Calculated properties

SrNiAl2 in Cmcm, No. 63, Sn_Al, 1 in 16 by r2SCAN+rVV10 -> ΔE_sub -0.22 eV
lead iron tantalate in Amm2, No. 38, neutral V_Pb, 30-atom cell by HISS (remark: not the ground state) -> calculated widest band gap in the vicinity of the Fermi level 1.063 eV, calculated E_gap (HOMO-LUMO) 1.063 eV, total magnetic moment per cell 13 μB, largest single-site spin moment (m_max) 4.189 μB
Pt3S2Se4, Te_Se (site 1 of 2) in a sheet, 1 in 12 by GGA-PBEsol -> ΔE_sub 0.17 eV
Ag2In3Bi (110) surface in Fmm2, No. 42, 7.4 Å film by r²SCAN -> density of states within about 0.2 eV of the Fermi energy 0.368 states/eV per atom
La3P2S in P-3m1, No. 164, neutral P_S, 54-atom cell, from the pure elements by r²SCAN -> energy of formation 1.35 eV
Cd2HgZnTe4 in P-42m, No. 111, Sb_Hg, 1 in 4 by mBEEF -> calculated widest band gap in the vicinity of the Fermi level 0.907 eV, calculated E_gap (HOMO-LUMO) 0.000 eV
Ti8C2N (001) surface in C2/m, No. 12, 13.4 Å film by r²SCAN -> specific surface energy 1.95 J/m2
Sr2Zn2Sb2O in P63/mmc, neutral Sr vacancy (3-fold site), 42-atom cell, from the pure elements by GGA-PBEsol -> energy of formation 4.58 eV
V5Pd in C2/m, No. 12 by WC (remark: doubtful: it includes the strain energy of another functional's geometry) -> formation energy per atom -0.13 eV per atom
V3Ru in Fm-3m, No. 225 by MS0 -> density of states within about 0.4 eV of the Fermi energy 0.673 states/eV per atom
Ir2PdGa3 (101) surface in P4/mmm, No. 123, 11.2 Å film by r²SCAN -> density of states within about 0.2 eV of the Fermi energy 0.332 states/eV per atom
Ta2VO6 in C2/m, No. 12, neutral v_V, 36-atom cell by HSE (remark: doubtful: two programs disagree under PBEsol) -> calculated widest band gap in the vicinity of the Fermi level 1.934 eV, total magnetic moment per cell 7 μB
Mg2NbIr (110) surface in F-43m, No. 216, 9.0 Å film by r²SCAN -> workfunction 3.97 eV
CaY3 in P63/mmc, No. 194, Ba_Ca, 1 in 6 by PET-OMAD-S (machine-learned potential) -> ΔE_sub 0.39 eV
stannite Cu2CdSiTe4 in I-42m, No. 121, Pt_Cd, 1 in 4 by r2SCAN+rVV10 (remark: doubtful: it includes the strain energy of another functional's geometry) -> ΔE_sub 1.32 eV
TaTi5C4Si2 in P-3m1, No. 164, neutral V_Si, 48-atom cell by GGA-PBEsol -> density of states within about 0.4 eV of the Fermi energy 0.372 states/eV per atom
aluminum diboride in P6/mmm, No. 191, Hf_Al, 1 in 18 by BEEF-vdW (remark: doubtful) -> ΔE_sub -1.72 eV
BiSbOS2 in P4/nmm, P substituting for S (1-fold site), 25% P by DD-r2SCANH (remark: doubtful) -> calculated E_gap (HOMO-LUMO) 0.000 eV, total magnetic moment per cell 0.499 μB, largest single-site spin moment (m_max) 0.199 μB
RbTlI2 (10-10) surface in R-3m, No. 166, 5.8 Å film by HLE16 (remark: doubtful: a label or description may not fit the structure that was computed) -> valence band maximum below the vacuum level 6.57 eV
CaMnCl6, neutral V_Ca in a sheet, 32-atom cell by WC -> calculated widest band gap in the vicinity of the Fermi level 1.441 eV, calculated E_gap (HOMO-LUMO) 0.000 eV
WMoSi4C6 in P3m1, No. 156, Bi_Si (site 1 of 4), 1 in 16 by BEEF-vdW -> density of states within about 0.4 eV of the Fermi energy 0.342 states/eV per atom
Sc12In3Sn in P4/mmm, No. 123, Ga_In (site 1 of 2), 1 in 6 by DFT-LDA (remark: doubtful: the average over energy may be far from the value at the Fermi level itself, and can even change the other way) -> density of states within about 0.4 eV of the Fermi energy 1.486 states/eV per atom
La8AgCu2 (010) surface in C2/m, No. 12, 7.7 Å film by r²SCAN -> calculated E_gap 0.00 eV
V4Mo5 in I4/mmm, No. 139 by optB86b-vdW -> density of states within about 0.2 eV of the Fermi energy 0.655 states/eV per atom
AlB2-type niobium diboride, Y_Nb, 6.25% Y by r2SCAN+SOC -> density of states within about 0.4 eV of the Fermi energy 0.308 states/eV per atom
monoclinic BaIrO3 in C2/m by GGA-PBEsol -> length of lattice vector a 9.924 Å, unit cell dimension b 5.691 Å, c lattice constant 15.16 Å, lattice parameter β (conventional cell) 104.1 deg [observed: a = 10.018, b = 5.752, c = 15.187 Å (single crystal, 295 K, single-crystal XRD, on the paper's own axes)]
BaSr5TiO8 in P1, close pair by SOGGA -> pairwise interaction energy ΔE_int (positive = repulsive) -0.095 eV
MgAsP in Pna21, No. 33 by r²SCAN -> compression modulus 53 GPa
Ba4In2O in P21/m, No. 11, neutral N_i, 28-atom cell by r2SCAN+D3(BJ) -> density of states within about 0.4 eV of the Fermi energy 0.642 states/eV per atom
MgLaCuGa in F-43m, No. 216, neutral Ga_Mg, 32-atom cell, from the pure elements by optPBE-vdW (remark: doubtful: it includes the strain energy of another functional's geometry) -> energy of formation 0.13 eV
YFe6Si6 (10-11) surface in P6/mmm, No. 191, 11.1 Å film by r²SCAN -> workfunction 4.67 eV
MoNi8 in I4/mmm, (100) surface, 14.9 Å film by EAM (force field) -> specific surface energy 1.95 J/m2